MnMo [Cmme]
functional: DFT (r2SCAN)
largest atomic magnetic moment: 3.70 Bohr magnetons
saturation magnetization: 0.00 T
magnitude of the spin polarization at the Fermi level: 0.00 %
ferromagnetic stabilization energy relative to the lowest competing magnetic order: -173 meV per magnetic atom

GaTi$_3$N [Pm$\bar{3}$m]
functional: DFT (r2SCAN)
volume: 13.7 A^3/atom

W$_2$O$_5$Br$_2$ [C2/m]
functional: r2SCANh
magnetic moment: 0.00 μ_B/atom

Cu3NiO5 [P-1]
functional: r2SCAN+U
density ρ: 5.74 g/cm3
decomposition energy ΔE$_d$ (compound minus competing phases): 71 meV/atom
density of states at the Fermi level: 0.31 per eV per atom

ThGaSi [P6/mmm]
functional: DFT (r2SCAN)
magnetic moment: 0.00 μ_B/atom

HfAlC [P-1]
functional: DFT (r2SCAN)
density ρ: 8.81 g/cm3
decomposition energy ΔE$_d$ (compound minus competing phases): 57 meV/atom
cohesive energy of the solid: 6.54 eV/atom
density of states at the Fermi level: 0.25 per eV per atom

FeMn$_4$ [I4/m], transition: Néel
functional: r2SCAN linear response
Weiss constant θ from linear-response J$_{ij}$: -2519 K

NbBiO$_3$ [P2$_1$/c]
functional: r2SCAN+rVV10
ΔH$_f$: -2.19 eV/atom

Sn$_2$Tl$_2$Pm$_5$Ca$_7$N$_4$ [P2/m]
functional: r2SCAN+rVV10
density ρ: 5.98 g/cm3
decomposition energy ΔE$_d$ (compound minus competing phases): 12 meV/atom
density of states at the Fermi level: 0.38 per eV per atom

(331)-oriented HfCo$_2$Ge surface [Fm$\bar{3}$m]
functional: DFT (r2SCAN)
surface energy γ: 2.27 J/m²

MnSi$_2$B$_2$O$_8$ [P$\bar{1}$]
functional: r2SCAN+U
density ρ: 3.35 g/cm3
decomposition energy ΔE$_d$ (compound minus competing phases): 22 meV/atom

Zr$_2$O$_6$C [P$\bar{1}$]
functional: r2SCAN+rVV10
ΔH$_f$: -2.95 eV/atom

RuCo [P6$_3$/mmc]
functional: DFT (r2SCAN)
density ρ: 10.69 g/cm3
decomposition energy ΔE$_d$ (compound minus competing phases): 234 meV/atom
cohesive energy of the solid: 5.28 eV/atom
density of states at the Fermi level: 1.01 per eV per atom

AlTi$_3$P$_4$ [P6$_3$/mmc]
functional: r2SCAN+rVV10
calculated bandgap: 0.00 eV

Fe$_5$CuN$_4$ [P1]
functional: DFT (r2SCAN)
largest atomic magnetic moment: 3.03 Bohr magnetons
saturation magnetization: 0.27 T
magnitude of the spin polarization at the Fermi level: 27 %
ferromagnetic stabilization energy relative to the lowest competing magnetic order: -217 meV per magnetic atom

Pb$_3$Mg$_4$Na$_4$ [C2/m]
functional: DFT (r2SCAN)
ΔH$_f$: -0.21 eV/atom

Fe4F13 [R3]
functional: r2SCAN+U
modulus of rigidity (G): 27 GPa
Young's modulus: 59 GPa

lead diselenide [Pa$\bar{3}$]
functional: r2SCAN+rVV10
modulus of rigidity (G): 8 GPa
Young's modulus: 22 GPa

Ag$_3$Sc$_2$ [I4/mmm]
functional: DFT (r2SCAN)
magnetic moment: 0.00 μ_B/atom

V$_3$BaNS$_4$ [P2$_1$/c]
functional: DFT (r2SCAN)
volume: 20.1 A^3/atom

TiPb$_2$O$_4$ [P4/nmm]
functional: r2SCAN+rVV10
magnetic moment: 0.03 μ_B/atom

Ti$_2$BaO$_4$ [Pnma]
functional: r2SCAN+U
volume: 12.7 A^3/atom

Mo$_2$Mg$_5$O$_8$ [I4/mmm]
functional: r2SCAN+U
maximum altermagnetic spin splitting: 0.10 eV
average altermagnetic spin splitting: 0.029 eV
energy of the lowest non-altermagnetic order relative to the lowest altermagnetic order: 45.5 meV per magnetic atom

iron vanadate [Cc]
functional: r2SCAN+U
largest atomic magnetic moment: 3.89 Bohr magnetons
saturation magnetization: 0.00 T
ferromagnetic stabilization energy relative to the lowest competing magnetic order: -110 meV per magnetic atom
measured: FeVO4 (P-1): ordered moment 4.51 μB (for Fe, the largest of three sites, along the ellipse's major axis, at 2 K, by neutron diffraction)